r2SCAN+rVV10 run on orthorhombic CuBS₂ in Pca2₁, #29 finished: calculated band gap Eg = 2.2 eV [lab value: CuBS2 (I-42d): band gap 3.61 eV (powder, UV-Vis diffuse reflectance)]
DFT (r2SCAN) run on tetragonal Ce₃O in P4/nmm, #129 finished: net magnetic moment μ = 0.0 Bohr magnetons per atom
DFT (r2SCAN) run on monoclinic ZnSCl₂ in C2, #5 finished: density = 2.29 g cm⁻³, energy relative to the most stable decomposition products = 12 meV/atom, atomization energy per atom = 2.76 eV atom⁻¹
DFT (r2SCAN) run on tetragonal Al₂₀Nb₁₀PaLa₄ in I4/m, #87 finished: volume = 19 Å3/atom
hybrid DFT (HSE06) run on orthorhombic TiLuCaO₄F in Pnma, #62 finished: calculated minimum direct energy gap = 5.49 eV, density = 5.31 g cm⁻³, energy relative to the most stable decomposition products = 27 meV/atom
DFT (r2SCAN) run on NiAl3 in C2/m finished: volume = 15 Å3/atom
r2SCAN+rVV10 run on cubic Bi₆Sr₄O₁₉ in I23, #197 finished: density = 7.10 g cm⁻³, energy relative to the most stable decomposition products = 72 meV/atom, atomization energy per atom = 4.31 eV atom⁻¹
DFT (r2SCAN) run on Al3RuO6 in C2 finished: shear elastic modulus = 149 GPa, elastic modulus = 374 GPa
r2SCAN+rVV10 run on trigonal Sc₉CsTe₁₂ in P3̄1m, #162 finished: shear elastic modulus = 13 GPa, elastic modulus = 33 GPa
r2SCAN+rVV10 run on orthorhombic Cd₃Pd₂ in Immm, #71 finished: density = 10.53 g cm⁻³, energy relative to the most stable decomposition products = 16 meV/atom, atomization energy per atom = 2.95 eV atom⁻¹, electronic DOS g(EF) = 0.30 per eV per atom
DFT (r2SCAN) run on Ta2Nb3O12 in Pbcn (remark: the magnetic order is undecided) finished: max. atomic moment = 0.08 μB, saturation magnetisation μ_0M_s = 0.03 T, magnitude of the spin polarization at the Fermi level = 47 %, energy advantage of parallel spin alignment over the best alternative arrangement = 1 meV per magnetic atom
DFT (r2SCAN) run on ReMnIr2 in P4/mmm finished: net magnetic moment μ = 0.0 Bohr magnetons per atom
r2SCAN+rVV10 run on monoclinic Ge₂Ru₂O₉ in Cm, #8 finished: max. atomic moment = 1.08 μB, saturation magnetisation μ_0M_s = 0.00 T, energy advantage of parallel spin alignment over the best alternative arrangement = -145 meV per magnetic atom
DFT (r2SCAN) run on (001)-oriented tetragonal Ga₃Ni₈LiO₁₆ surface in P4̄m2, #115, slab: large finished: OH adsorption energy (r2SCAN) = 0.91 eV, OOH adsorption energy (r2SCAN) = 3.71 eV, r2SCAN adsorption energy difference (OH minus OOH) = -2.79 eV
DFT (r2SCAN) run on (103)-oriented tetragonal Ru₃Zr₂Tb surface in P4/mmm, #123 finished: E_vac − EF = 3.9 eV
r2SCAN+rVV10 run on tetragonal Pt₃Te in I4/mmm, #139 finished: shear elastic modulus = 44 GPa, elastic modulus = 110 GPa